First-principles data

According to DFT-r2SCAN, Ag1 Al1 Hg2 O4 [I-42m] has a lowest optical phonon at the zone centre (negative if imaginary) of -35.02 cm⁻¹. At the DFT (LDA) level, Cu1 Ta2 W1 [Fm-3m] shows a volume of 15.5 Å³/atom. At the optB88-vdW level, rock salt scandium nitride [Fm-3m] (biaxially strained by +3% in the (110) plane, cell otherwise fixed) shows a density of states within about 0.2 eV of the Fermi level of 0.016 states/eV per atom, an energy relative to the unstrained cell of 30.51 meV/atom and a mean in-plane stress, positive in tension of 13.41 GPa. At the DFT-r2SCAN level, O6 Ta3 Zr1 [R-3] shows a static dielectric constant of 13.4. At the DFT-HSE06 level, As3 B3 Ga2 Sb2 [Imm2] shows a formation energy of 0.06 eV/atom. At the DFT-r2SCAN level, magnesium cyanamide (MgCN2) [R-3m] (+2% isotropic strain within the (0001) plane) (remark: without LO-TO splitting) shows a highest zone-center phonon of 2121 cm-1. According to PET-OMat-S (machine-learned potential), Cd2 S1 Te6 Zn5 [R3m] has a bulk modulus of 40 GPa. According to vdW-DF-cx, WMoSi2 [Imm2] (remark: doubtful: it includes the strain energy of another functional's geometry) has a formation energy of -0.20 eV/atom. According to PET-OMAD-S (machine-learned potential), Nb1 Ru2 Ta2 W1 [Cmmm] (ε_[001] = +1.5%, uniaxial) has a lowest optical phonon at the zone centre (negative if imaginary) of 104.3 cm⁻¹. According to DFT-PBEsol, Sr2NbO4 [I4/mmm] (at 10 GPa) has a density of states within about 0.2 eV of the Fermi level of 0.358 states/eV per atom. According to HSE12s, Ag1 Al1 Zr2 [P4/mmm] has a density of states within about 0.2 eV of the Fermi level of 0.663 states/eV per atom and a mean Fermi velocity of 4.276 10⁵ m/s. According to SOGGA, As1 Nb1 O6 Sn1 [P312] has an electron effective mass of 0.90 m_e. According to MACE-MPA-0 (machine-learned potential), Cs1 K1 Li2 Te2 [P4mm] has a formation energy of -1.08 eV/atom. According to DFT-HSE06, wurtzite boron phosphide (+1.5% isotropic strain within the (11-20) plane) has a volume of 11.9 Å³/atom. Experiment gives unstrained BP (F-43m) a volume of 11.77 Å³/atom (diffraction). According to HISS, In1 Sc1 Zr1 [Cmcm] (remark: doubtful: a missing or small moment may come from starting with too little spin, or none) has a density of states within about 0.4 eV of the Fermi level of 0.906 states/eV per atom. According to HISS, Ag2CuAsTe4 [I-4] (-1% biaxial strain in the (110) plane) has a volume of 29.3 Å³/atom. According to DFT-PBEsol, Pb3 S4 Se2 Sn3 [P3m1] has a lowest optical phonon at the zone centre (negative if imaginary) of 30.52 cm⁻¹. According to DFT-HSE06, Ag1 Cu1 Sb1 [F-43m] (-1.5% isotropic strain within the (001) plane) has a theoretical band gap of 0.00 eV. According to DFT (LDA), Si1 Ti3 [Pm-3m] has a volume of 14.7 Å³/atom. At the DFT-PBEsol level, chalcopyrite cadmium germanium arsenide (remark: without LO-TO splitting) shows a highest zone-center phonon of 259 cm-1. Experimentally, CdGeAs2 (I-42d) has a highest zone-centre phonon of 274 cm⁻¹ (at room temperature, by Raman scattering, on a slice of an ingot). According to DFT-PBEsol, FeSi-type ruthenium monosilicide [P2_13] (remark: without LO-TO splitting) has a highest zone-center phonon of 445 cm-1. At the DFT-PBEsol level, ScTaIr2 [Cmmm] shows a formation energy of -0.71 eV/atom. According to DFT-HSE06, MgZnSn2As4 [Pc] (on the lattice of MgZnGe2As4) has a mean distance to the nearest neighbour of 2.439 Å and a mean distance from the Sn site to its 4 nearest neighbours of 2.538 Å. At the DFT-HSE06 level, Cl1 Cs4 I4 Tl1 [I4] (ε_[100] = -0.8%, uniaxial) shows a volume of 54.2 Å³/atom. At the rVV10 level, Mo2 S3 Se3 V1 [P3m1] shows a volume of 19.5 Å³/atom. According to r2SCAN+D3(BJ)-ATM, As1 Ba2 Cl2 Sb1 Sr2 [P2/m] has a hole mass (harmonic mean over directions) of 0.671 m_e. At the DFT-r2SCAN level, Cu4 Ni1 [I4/m] (-2.4% isotropic strain within the (001) plane) shows a strain normal to the (001) plane of 3.208 %. According to DFT-PBEsol, As1 H1 K1 Na1 [P3m1] has a formation energy of -0.33 eV/atom. According to DFT-PBEsol, Br1 Cl1 H2 K4 [P2/m] (at 4 GPa) has a lowest optical phonon at the zone centre (negative if imaginary) of 51.09 cm⁻¹, a mean electronic relative permittivity of 2.833 and a long-wavelength refractive index (mean over directions) of 1.683. At the MACE-MPA-0 (machine-learned potential) level, N4 Nb3 O4 Ta1 [Cm] shows a lowest optical phonon at the zone centre (negative if imaginary) of 48.93 cm⁻¹. According to HSEsol+SOC, Ag2 Hg1 O1 Si1 Te3 [Cm] has a lowest optical phonon at the zone centre (negative if imaginary) of 21.17 cm⁻¹. According to DFT-HSE06, Na2 O4 Pd3 [Immm] (ε_[001] = -1%, uniaxial) has a lowest optical phonon at the zone centre (negative if imaginary) of 75.76 cm⁻¹.